DFT results

formula, symmetry, case, measured, functional, volume per atom [Å³ per atom]
Rh2RuAl4, R3m, +2% biaxial strain in the (0001) plane, -, HISS, 15
Cs2ScBr5, P4/mmm, -, -, PET-OMAD-S (machine-learned potential), 39
Nb3Ga2, "P4/mbm, No. 127", -, volume = 16.77 Å³/atom (diffraction), r2SCAN, 17
V4Mo3, "I4/mmm, No. 139", -, -, PET-OMAD-S (machine-learned potential), 14
Sc5Ag4Cd, "P4/mmm, No. 123", -, -, PET-OMat-S (machine-learned potential), 21
Ba2Bi2O5, "P2_1/c, No. 14", -, -, PBEsol, 18
MgHgS2, "Pmc2_1, No. 26", -, -, PBEsol, 24
InGa3Al3Sb7, "R3m, No. 160", -, -, LDA, 29